crystal  symmetry  system  method  atomic volume [A^3/atom]  observed
MoN₆Nb₂Ta₂Ti  #174  -  DFT-r2SCAN  11.1  -
Co₂PtRuSi₈  #25  -  PET-OMat-S (machine-learned potential)  14.3  -
GeO₄Sn₃  #99  P = 3 GPa  MACE-MPA-0 (machine-learned potential)  17.3  -
Hf₂O₆PbSr  #121  -  MACE-MPA-0 (machine-learned potential)  14.1  -
Sb  #221  -  TPSS  29.6  volume 31.55 Å³/atom (diffraction)
Ge3Si5  Cm  +1.5% uniaxial strain along [100]  GFN1-xTB (tight binding)  23.0  -
O₄TiW  #14  uniaxial strain ∥ [100]: +1%  DFT-PBE  11.2  -
CCrTaW  #164  ordered P3̄m1 structure with 17% unlike-atom pairs  MACE-MPA-0 (machine-learned potential)  13.3  -
Ni2AuSn  Fm-3m  -  DFT-PBEsol  14.3  -
Ge₂O₆TiZr  #38  -  MACE-MPA-0 (machine-learned potential)  13.8  -
CGe₂Si₂  #8  -  DFT-PBE  17.1  -
AlAsBSb  #156  P = 4 GPa  DFT-PBEsol  19.6  -
MoSi₄W  #3  uniaxial strain ∥ [100]: +3%  PET-OMat-S+D3(BJ) (machine-learned potential)  13.4  -
cubic SrTiO3  Pm-3m  +1.2% uniaxial strain along [110]  rigid-ion Morse (force field)  12.1  unstrained SrTiO3 (Pm-3m): volume 11.91 Å³/atom (diffraction)
LaInGa  P-6m2  -0.75% biaxial strain in the (10-10) plane  PET-OMat-S (machine-learned potential)  26.7  -
Ge₂PbSi  #115  -  DFT-PBEsol  25.8  -